Simulation summary

F8 Lu1 Na1 Ni2 [I422, no. 97]
functional: r2SCAN
computed gap between filled and empty bands at the mesh's k-points, which can be wider than the band gap (0 if under 0.1 eV): 2.32 eV

Co2 Ni1 Pd1 Pt2 [P4mm, no. 99], +0.75% equibiaxial strain in (001)
functional: MACE-MPA-0 (machine-learned potential)
energy relative to the unstrained cell: 1.038 meV/atom
mean in-plane stress, positive in tension: 1.645 GPa

Ba1 O6 Os1 Sb1 [P312, no. 149]
functional: r2SCAN
onset of strong absorption (10 per μm): 3.060 eV
reflectance at 589 nm: 14.81 %
refractive index at 589 nm: 2.251
extinction coefficient at 589 nm: 0.000
refractive index at 193 nm: 2.473
extinction coefficient at 193 nm: 0.847

Ge6 Mn6 Zr1 [P6/mmm, no. 191], 120° magnetic order
functional: HSE06
remark: doubtful
volume: 17 Å³ per atom
observed: Ge6 Mn6 Zr1 (P6/mmm): volume = 14.27 Å³/atom (diffraction)